IrCo6Ni5 [#65], +4.5% [001] uniaxial strain by HSE06 => net moment 1.38 μB/atom
Ge2H6Zn [P21/c] by r2SCAN+D3(BJ) => mean distance from the Ge site to its 3 nearest neighbours 1.540 Å
RhCoCdAl [#216] by r2SCAN (remark: doubtful: the cells may be in different spin or electronic states, so their differences needn't come from the stated change) => bulk modulus 176 GPa
ordered Ta0.1Nb0.9 [#123], under biaxial strain of +2% in the (001) plane by r2SCAN => strain normal to the (001) plane -2.316 %
TaAgCu4 [#216] by HSE06 => lowest optical phonon at the zone centre (negative if imaginary) 89.05 cm⁻¹
Ti2Pt3Ni3 [#47] by EAM (force field) => shear modulus (Hill average) 55.67 GPa, Young's modulus (Hill average) 151.9 GPa, Poisson's ratio (Hill average) 0.364, longitudinal speed of sound in a polycrystal 4.482 km/s, transverse speed of sound in a polycrystal 2.073 km/s, elastic Debye temperature 290.3 K
C6H7NO3 [#11], under an applied pressure of 6 GPa by r2SCAN+rVV10 => mean electron mass 2.57 m_e
LiNbIrIn [#216] by HSE06 => mean electron mass 0.36 m_e
MnAl2HfO6 [#146] by evGW0@r2SCAN (remark: not the ground state) => calculated band gap 5.41 eV
NiWAs2 [#194] by mBEEF => energy of formation -0.17 eV/atom
V4ZnSnC2 [P-6m2] by r2SCAN => density of states within about 0.2 eV of the Fermi level 0.672 states/eV per atom
TaCoNiGa [P-42m] by PBEsol => energy of formation -0.36 eV/atom
Ta2O5 [#12] by G0W0+BSE => binding energy of the lowest direct exciton 0.756 eV, energy of the lowest bright exciton 4.969 eV, refractive index at 589 nm with excitons 1.951; vs measured: Ta2O5 (phase not stated): refractive index 2.28 (at 400 nm)
Zr6CBi [#148] by SevenNet-0 (machine-learned potential) => energy of formation -0.33 eV/atom
CdPbAs2 [Ama2] by r2SCAN => density 6.476 g/cm³, mean distance to the nearest neighbour 2.659 Å, lattice constant a 8.816 Å, lattice constant b 8.781 Å, lattice constant c 12.44 Å, mean distance from the Pb site to its 4 nearest neighbours 2.747 Å
CdIn2S4 [R3m] by LDA => volume 23.6 Å³/atom; vs measured: CdIn2S4 (Fd-3m): volume 22.48 Å³/atom (diffraction)
Ni3In4Sn [P4mm], +2.25% uniaxial strain along [110] by r2SCAN => mean transverse strain -0.813 %
ordered In0.5Al0.5Te [#8], +3% [100] uniaxial strain by PBEsol => energy relative to the unstrained cell 3.647 meV/atom, uniaxial stress, positive in tension 1.368 GPa
PuMg2 [#227] by LDA => volume 23.3 Å³/atom
BaCaSbH [P63mc] by GW (G₀W₀@HSE06) => calculated band gap 2.78 eV
delafossite CuGaO2 [R-3m], +1.5% uniaxial strain along [11-20], other dimensions held by r2SCAN => calculated smallest direct gap 2.060 eV; vs measured: unstrained CuGaO2 (Pna21): band gap 1.47 eV (powder, diffuse reflectance absorption edge)
NaHgS [#12], lattice fixed to that of NaHgSe by DSH => calculated band gap 3.01 eV
V2CO [#194] by HSE06 => lowest optical phonon at the zone centre (negative if imaginary) 88.09 cm⁻¹
C12H16NiO2Se8 [#2], lattice fixed to that of C12H16NiO2S8 by HISS => calculated smallest direct gap 0.830 eV, hole mass (harmonic mean over directions) 1.190 m_e
CsKTeF6 [P312] by PBEsol => mean electron mass 1.95 m_e
Ca2TiSe4 [#65] by PBEsol => transverse speed of sound in a polycrystal 2.534 km/s, elastic Debye temperature 280.9 K
Li5RhO4 [C2/m] by MACE-MPA-0 (machine-learned potential) (remark: without LO-TO splitting) => top optical phonon 537 cm-1
BiTeF [#186] by PET-MAD-S 1.6+D3(BJ) (machine-learned potential) => lowest optical phonon at the zone centre (negative if imaginary) 12.44 cm⁻¹
chalcopyrite CuGaS2 [#122], ε = +1.5% along [100], all other strain components zero by LDA => hole mass (harmonic mean over directions) 0.384 m_e; vs measured: unstrained CuGaS2 (chalcopyrite, I-42d): hole mass 0.69 m_e
Ca6Zn2N [#225] by LDA (remark: doubtful) => density of states within about 0.2 eV of the Fermi level 0.897 states/eV per atom
Fe7Ni5 [Pmm2] by HSE12s => density of states within about 0.4 eV of the Fermi level 0.267 states/eV per atom, spin polarisation near the Fermi level -28.54 %, largest spin moment on one atom 3.381 μB
Li2InGaSe2Te2 [C2] by TASK => hole mass (harmonic mean over directions) 0.492 m_e